{"compound": "tellurium disulfide (TeS2)", "space_group": "R-3m, No. 166", "system": "+3.6% [11-20] uniaxial strain", "method": "DFT-LDA", "calculated band gap [eV]": 0.00}
{"compound": "monoclinic tungsten trioxide", "space_group": "P21/c, No. 14", "system": "-1% [100] uniaxial strain", "method": "HSE06 hybrid DFT", "calculated band gap [eV]": 2.79, "experiment": "unstrained WO3 (P21/c): band gap = 2.7 eV (indirect)"}
{"compound": "2H-MoTe2", "space_group": "P63/mmc", "system": "+1.2% shear strain between [11-20] and [0001]", "method": "rVV10", "calculated band gap [eV]": 0.68, "experiment": "unstrained MoTe2 (2H, P63/mmc): band gap = 1.0 eV (indirect, bulk)"}
{"compound": "InS", "space_group": "Pnnm", "system": "-1% biaxial strain in the (100) plane", "method": "r2SCAN meta-GGA", "calculated band gap [eV]": 1.93, "experiment": "unstrained InS (Pnnm): band gap = 1.9 eV (single crystal, 300 K, optical measurements)"}
{"compound": "CdY2Ag", "space_group": "P4/mmm, No. 123", "system": "biaxially strained by +2.4% in the (001) plane", "method": "HSE06 hybrid DFT", "calculated band gap [eV]": 0.00}
{"compound": "Mg2Cd3Se2Te3", "space_group": "Imm2, No. 44", "system": "under 4 GPa", "method": "DFT (PBEsol)", "calculated band gap [eV]": 1.22}
{"compound": "CoCu4Sn", "space_group": "F-43m, No. 216", "method": "HSE06 hybrid DFT", "remark": "not the ground state", "calculated band gap [eV]": 0.00}
{"compound": "LiLuC2O6", "space_group": "R-3, No. 148", "method": "B1WC", "calculated band gap [eV]": 6.23}
{"compound": "L12 TiRh3", "system": "+3% [111] uniaxial strain", "method": "MS2", "calculated band gap [eV]": 0.00, "experiment": "unstrained TiRh3 (Pm-3m): band gap = 0 eV (a metal, no gap)"}
{"compound": "ScSbO4", "space_group": "C2/m, No. 12", "method": "HSE06 hybrid DFT", "calculated band gap [eV]": 4.82}
{"compound": "ZrTi2CuGa2", "space_group": "I4/mmm", "method": "r2SCAN+D3(BJ)-ATM", "calculated band gap [eV]": 0.00}
{"compound": "SmNi2P2", "space_group": "Fmmm, No. 69", "method": "HSEsol", "calculated band gap [eV]": 0.00}
{"compound": "silicon ditelluride (SiTe2)", "space_group": "I-42d, No. 122", "method": "PBE0-1/3", "calculated band gap [eV]": 2.85}
{"compound": "B2 MnRh", "system": "biaxially strained by +1.6% in the (110) plane", "method": "HSEsol", "calculated band gap [eV]": 0.00}
{"compound": "Li2MgIn", "space_group": "Fm-3m, No. 225", "method": "HSE12s", "calculated band gap [eV]": 0.00}
{"compound": "CoSiN2", "space_group": "P63/mmc, No. 194", "method": "DFT (PBEsol)", "calculated band gap [eV]": 0.00}